DFT results

crystal & space group & case & theory & remark & result & expt. \\
\hline
Fe$_{3}$Mn$_{2}$ & C2/m & - & PBEsol & - & bulk modulus 246 GPa & Fe3Mn2 (alloy, Fm-3m): bulk modulus = 123 GPa (293 K, ultrasonic pulse-echo overlap) \\
BInN$_{2}$ & P-4m2 & under 1.5 GPa pressure & r2SCAN & - & atomic volume 10.0 Å3/atom & - \\
O$_{4}$Pb$_{3}$ & Pbam & +3% strain applied along the [010] axis & LDA & - & atomic volume 16.0 Å3/atom & unstrained O4Pb3 (P42/mbc): volume = 18.20 Å³/atom (293 K, diffraction) \\
Rb2ZrF6 & Fm-3m & - & PET-MAD-S 1.6 (machine-learned potential) & - & isotropic shear modulus μ (Hill approximation) 4.62 GPa; isotropic Young's modulus in the Voigt–Reuss–Hill (VRH) scheme 12.72 GPa; C$_{11}$ 23.76 GPa; C$_{12}$ 14.03 GPa; C$_{44}$ 4.46 GPa; Poisson's ratio ν$_{H}$ in the Hill approximation 0.377 & - \\
Ba$_{3}$Hf$_{2}$O$_{9}$Sn & P-3m1 & at the lattice parameters of Ba$_{3}$Ti$_{2}$SnO$_{9}$ & HSE06+BSE & - & lowest direct exciton binding energy 0.667 eV; lowest bright exciton energy 5.830 eV; refractive index at 589 nm including excitonic effects 2.157 & - \\
AlCo$_{2}$NiPtSi & I2$_{1}$2$_{1}$2$_{1}$ & - & PET-OMat-S (machine-learned potential) & - & isotropic shear modulus μ (Hill approximation) 37.50 GPa; isotropic Young's modulus in the Voigt–Reuss–Hill (VRH) scheme 104.1 GPa; highest Gamma-point phonon wavenumber of the calculated cell 413.3 cm^-1; mixing energy relative to Co$_{2}$PtNiSi$_{2}$ and Co$_{2}$PtNiAl$_{2}$ in the P-4m2 structure -11.16 meV atom⁻¹; Poisson's ratio ν$_{H}$ in the Hill approximation 0.388; longitudinal acoustic velocity (polycrystalline average) 4.885 km/s & - \\
IrRuCuAl & F-43m & - & SCAN & - & DOS near E$_{F}$ (about ±0.2 eV) 1.063 states/eV per atom; mean carrier speed at the Fermi energy 3.615 10⁵ m/s & - \\
H$_{2}$HfSe & R-3m & - & r²SCAN+rVV10 & - & formation enthalpy -0.87 eV/atom & - \\
AuBi$_{3}$Cu$_{2}$Sr$_{6}$ & Immm & - & PET-MAD-S 1.6 (machine-learned potential) & - & formation enthalpy -0.69 eV/atom & - \\
L10 FePt & - & under 12 GPa pressure & r2SCAN & - & DOS near E$_{F}$ (about ±0.2 eV) 0.569 states/eV per atom; mean carrier speed at the Fermi energy 5.731 10⁵ m/s; DOS spin polarization near E$_{F}$ -52.52 %; maximum local spin moment 3.224 μ_B & FePt (P4/mmm): ordered moment = 2.8 μB (for Fe, by neutron diffraction, on a bulk sample) \\
F$_{6}$NiTa & Fm-3m & - & PBEsol & doubtful: two programs disagree under PBEsol & DOS near E$_{F}$ (about ±0.2 eV) 0.977 states/eV per atom & - \\
CoGeNiSi$_{3}$ & R3m & uniaxially strained by +1.6% along [0001], zero transverse strain & SevenNet-l3i5 (machine-learned potential) & - & lowest optical phonon frequency at Γ (imaginary shown as negative) 85.47 cm^-1 & - \\
SrCuAg & P-6m2 & - & PET-OMat-S (machine-learned potential) & - & C$_{44}$ 21.84 GPa; Poisson's ratio ν$_{H}$ in the Hill approximation 0.311; longitudinal acoustic velocity (polycrystalline average) 3.327 km/s; v$_{t}$ (polycrystal) 1.743 km/s; θ$_{D}$^el 199.2 K & - \\
TiNbNi2Zn2 & P-3m1 & -1% uniaxial strain along [1-100] & r2SCAN & - & a-axis length 4.226 Å; lattice parameter c 5.124 Å; density 8.094 g/cc; mean nearest-neighbour distance 2.477 Å; shortest Ti–X distance (X in the first shell) 2.562 Å; longest Ti bond length in the first coordination shell 2.783 Å & - \\
AlCTaZr & P-3m1 & - & r2SCAN & - & atomic volume 15.7 Å3/atom & - \\
Au$_{2}$SbSn & R-3m & +0.75% equibiaxial strain in (11-20) & r2SCAN & without LO-TO splitting & maximum zone-center phonon frequency (no LO-TO splitting) 116 cm^-1 & - \\
Sb2B3P4As & R3m & on the lattice of Al2B3P4As & r²SCAN+D3(BJ) & - & DOS near E$_{F}$ (about ±0.2 eV) 0.197 states/eV per atom & - \\
Ge3S2Se & Cmcm & - & PET-OMAD-S (machine-learned potential) & - & lowest optical phonon frequency at Γ (imaginary shown as negative) -100.7 cm^-1 & - \\
Cu2SnCl6 & R3 & +3% biaxial strain in the (0001) plane & PET-OMAD-S+D3(BJ) (machine-learned potential) & - & lowest optical phonon frequency at Γ (imaginary shown as negative) 63.07 cm^-1 & - \\
MnP-type NiSi & Pnma & +1% strain applied along the [100] axis & SevenNet-l3i5 (machine-learned potential) & - & lowest optical phonon frequency at Γ (imaginary shown as negative) 127.3 cm^-1 & - \\
4H-CSi & - & (10-10) biaxial strain, ε$_{∥}$ = +3%, ε$_{⊥}$ = 0 & EDIP (force field) & - & strain energy per atom 31.96 meV atom⁻¹; direction-averaged in-plane stress σ$_{ip}$ (positive for tension) 15.86 GPa & - \\
Ag$_{3}$In$_{2}$Ni & Pm & - & HSE06 & doubtful: it relaxed to a cell whose proportions differ from the given one's by over 8% & atomic volume 17.7 Å3/atom & - \\
Sb & C2/m & - & r²SCAN+D3(BJ) & - & highest Gamma-point phonon wavenumber of the calculated cell 151.5 cm^-1 & - \\
Mg2HgZn2Se5 & R3m & +3% uniaxial strain along [11-20] & PBEsol & - & lowest optical phonon frequency at Γ (imaginary shown as negative) 20.02 cm^-1 & - \\
HfO2 & Pca21 & at 10 GPa & r2SCAN & - & calculated band gap E$_{g}$ 5.08 eV & HfO2 (phase not stated) at ambient pressure: band gap = 5.6 eV \\
Cd$_{3}$Se$_{3}$TeZn & Cm & +0.75% strain applied along the [100] axis & MACE-MPA-0 (machine-learned potential) & - & strain energy per atom 0.232 meV atom⁻¹; tension-positive uniaxial stress 0.331 GPa & - \\
CrNi$_{8}$V & P4/m & -1.2% equibiaxial strain in (001) & r2SCAN & without LO-TO splitting & maximum zone-center phonon frequency (no LO-TO splitting) 288 cm^-1 & - \\
Ga$_{4}$ScTi$_{2}$ & I4/mmm & - & AM05 & - & calculated band gap E$_{g}$ 0.00 eV & - \\
HfS$_{4}$Si & I4$_{1}$/amd & - & PBEsol & - & bulk modulus 94 GPa & - \\
NW$_{2}$ & P6$_{3}$/mmc & - & MS2 & - & DOS near E$_{F}$ (about ±0.2 eV) 0.605 states/eV per atom & - \\
Cu$_{2}$Ni & P-62m & - & v2-sregTM & - & DOS near E$_{F}$ (about ±0.2 eV) 0.616 states/eV per atom & - \\
GeH$_{3}$K & P2$_{1}$/m & - & r2SCAN & - & ε$_{s}$ 6.8 & - \\